monoclinic Na2AgTl3S6 in C2/m, biaxial ε∥ = +2.25%, (001) plane; PBEsol; V/N: 21.7 Å3/atom
hexagonal CaInSn in P6_3/mmc, under 0.5 GPa; PBEsol; V/N: 25.8 Å3/atom
delta-WN; SG4; V/N: 10.1 Å3/atom [measured: volume = 10.23 Å³/atom (diffraction)]
ZnAl2O4 spinel, biaxial ε∥ = +2.4%, (111) plane; HSE06; V/N: 9.8 Å3/atom [measured: unstrained ZnAl2O4 (Fd-3m): volume = 9.46 Å³/atom (diffraction)]
orthorhombic TaWNiAl5 in Pmm2; optPBE-vdW; V/N: 15.1 Å3/atom
monoclinic W2Mo2S2Te5Se in Cm, biaxial ε∥ = -1.5%, (001) plane; rev-vdW-DF2; V/N: 23.0 Å3/atom
trigonal CoAg2PdIn2 in P3m1; r2SCAN; V/N: 17.2 Å3/atom
monoclinic AlGaNb2O8 in Cm, uniaxial strain ε = +1% along [001]; PET-MAD-S 1.6+D3(BJ) (machine-learned potential); V/N: 12.1 Å3/atom